- InGa2Al3As6 (Cm), -1.5% biaxial strain in the (001) plane: DFT (r2SCAN) calculated band-gap energy 1.1 eV
- NaAgS (I4/mmm): MACE-MPA-0 (machine-learned potential) elastic constant C44 2.67 GPa, isotropic Poisson ratio (VRH) 0.382
- Cd2Zn2S3Te (P3m1): PBE+D3 (remark: without LO-TO splitting) maximum zone-center phonon frequency (no LO-TO splitting) 335 cm⁻¹
- TiSiO4 (Cmmm), +2.4% uniaxial strain along [100], other dimensions held: GW (G₀W₀@PBE) calculated minimum direct energy gap 2.706 eV
- Ge2In2O5 (P-3m1): rVV10 formation enthalpy -1.2 eV/atom
- W2CoGa (Fm-3m): PET-OMat-S (machine-learned potential) (remark: without LO-TO splitting) maximum zone-center phonon frequency (no LO-TO splitting) 226 cm⁻¹
- Hg2ZnTe3 (Imm2), +1.5% biaxial strain in the (010) plane: DFT (LDA) maximum first-shell bond length around zinc 2.653 Å, out-of-plane strain normal to (010) -1.312 %
- CuSbS2 (C2/c): PET-OMAD-S (machine-learned potential) compression modulus 42 GPa [expt.: CuSbS2 (Pnma): bulk modulus 49 GPa (single crystal, synchrotron single-crystal XRD in neon)]
- HfZr2MoB8 (Pmmm): PET-OMat-S (machine-learned potential) mean atomic volume 10 Å³/atom
- MgSn7O8 (R3m): DFT (PBE) (remark: doubtful: the gap is so narrow that the bands may be inverted) electron band mass 0.55 m_0
- GaAl3As3Sb (R3m): PET-MAD-S 1.6+D3(BJ) (machine-learned potential) mean atomic volume 24 Å³/atom
- LiHFePO5 (P-1), spins ferromagnetic: DFT (PBEsol) magnetization M 0.6 Bohr magnetons per atom
- Sc2HfO5 (Cmc2_1), -2.4% uniaxial strain along [100]: WC (remark: doubtful) directionally averaged hole effective mass (harmonic mean) 1.201 m_0
- fcc Ru: DFT (PBE) elastic constant C44 249.1 GPa, isotropic Poisson ratio (VRH) 0.251, polycrystalline longitudinal elastic wave velocity vl 6.811 km/s, transverse acoustic velocity vT in polycrystalline form 3.927 km/s, Debye temperature (elastic) 540.0 K [expt.: Ru (hcp, P63/mmc): Poisson's ratio 0.25 (298 K, annealed), longitudinal speed of sound 6534 m/s, transverse speed of sound 3740 m/s; Ru (hexagonal, P63/mmc): Debye temperature 600 K]
- α-GeTe, +1.5% uniaxial strain along [11-20]: DFT (PBE) mean atomic volume 28 Å³/atom [expt.: unstrained GeTe (Fm-3m): volume 27.16 Å³/atom (diffraction)]
- CdF2 (Fm-3m), on the lattice of HgF2: DFT (PBE) softest optical mode frequency at q = 0 (negative if unstable) 139.1 cm⁻¹, one-third of the trace of the high-frequency dielectric tensor 2.884, static refractive index n(0) averaged over directions 1.698, optical birefringence (extraordinary minus ordinary) 0.000 [expt.: unstrained CdF2 (Fm-3m): refractive index 1.562 (at 589 nm); unstrained CdF2 (fluorite, Fm-3m): electronic permittivity 2.4]
- YCu4Al8 (I4/mmm): DFT (PBE) mean atomic volume 15 Å³/atom
- LaYCo6Sn4 (P6/mmm): DFT (LDA) (remark: doubtful) DOS near EF (about ±0.4 eV) 0.901 states/eV per atom
- HfRhGe (P-62m), +3% biaxial strain in the (10-10) plane: DFT (PBE) DOS near EF (about ±0.2 eV) 0.585 states/eV per atom
- Ti3NiSi8 (Pm-3m): PET-OMat-S (machine-learned potential) mean atomic volume 16 Å³/atom
- Zn4SSe2Te (I-4), +2.25% uniaxial strain along [100]: DFT (PBE) c lattice constant 11.44 Å, mass per unit volume 4.961 g/cm^3, ⟨dNN⟩ 2.454 Å, shortest center-to-vertex distance in the Te coordination polyhedron 2.631 Å, maximum first-shell bond length around tellurium 2.632 Å, average strain perpendicular to the loading direction -0.788 %
- VNbO4 (I-4m2), -2.25% uniaxial strain along [001], other dimensions held: DFT (PBE) ⟨dNN⟩ 1.979 Å, shortest center-to-vertex distance in the O coordination polyhedron 1.976 Å, maximum first-shell bond length around oxygen 2.041 Å
- CsPt2Te3 (R-3m): LAK formation enthalpy -0.8 eV/atom
- Co3Ni2Si10 (C2/m), -3% biaxial strain in the (001) plane: DFT (PBEsol) unit-cell edge length a 11.54 Å, b-axis length 5.163 Å, c lattice constant 8.548 Å, mass per unit volume 5.214 g/cm^3, ⟨dNN⟩ 2.266 Å, shortest center-to-vertex distance in the Co coordination polyhedron 2.255 Å
- HfSi3O8 (C2/m): DFT (r2SCAN) calculated minimum direct energy gap 4.120 eV
- WMoS2Se2 (P3m1), +1.5% biaxial strain in the (0001) plane: r2SCAN+rVV10 (remark: doubtful: it includes the strain energy of another functional's geometry) energy relative to the unstrained structure -0.353 meV per atom
- chalcopyrite ZnSiAs2: PET-OMat-S (machine-learned potential) mean atomic volume 22 Å³/atom
- Li4Co3OF8 (Cm), +1% biaxial strain in the (100) plane: DFT (PBEsol) magnetization M 0.6 Bohr magnetons per atom
- Ta2O5 (Pmm2), +3% uniaxial strain along [010]: optB88-vdW electron band mass 0.56 m_0
- beta-quartz GeO2 (P6_222): HSE06@PBE calculated minimum direct energy gap 5.252 eV [expt.: GeO2 (rutile, P42/mnm): band gap 4.68 eV (10 K, optical absorption)]
- HfTi2Nb3N6 (C2/m): DFT (PBEsol) DOS near EF (about ±0.4 eV) 0.420 states/eV per atom, GH 164.3 GPa, VRH-averaged elastic modulus E 418.1 GPa
- In5AlN6 (R3): DFT (PBEsol) mean atomic volume 15 Å³/atom